* InBSb2 (R3m): RPBE+D3 mean atomic volume 26.6 Å^3/atom
* NbSi4C3Ge2 (P3m1): MACE-MPA-0 (machine-learned potential) mean atomic volume 14.0 Å^3/atom
* Ni2CuIn3 (Cmmm): DFT (LDA) E_f -0.19 eV/atom
* Zn3SSeTe (P3m1), under biaxial strain of -1.5% in the (0001) plane: PBE+D3(BJ) effective mass of electrons 0.11 m_e
* Zr2TiS6 (C2/m): rev-vdW-DF2 (remark: doubtful) effective mass of electrons 0.67 m_e
* Ca3PBi (Pmm2): DFT-PBEsol mean atomic volume 33.5 Å^3/atom
* NiAu (C2/m), -3% biaxial strain in the (100) plane: DFT-PBEsol lattice parameter a 9.543 Å, unit cell dimension b 2.683 Å, unit-cell edge length c 4.348 Å, ρ_calc 15.98 g/cm³, mean NN distance 2.500 Å, shortest Ni nearest-neighbour distance 2.430 Å
* bismuth niobate (Cmmm): PBEsol+SOC mean atomic volume 14.0 Å^3/atom [lab value: BiNbO4 (P-1): volume 13.55 Å³/atom (diffraction)]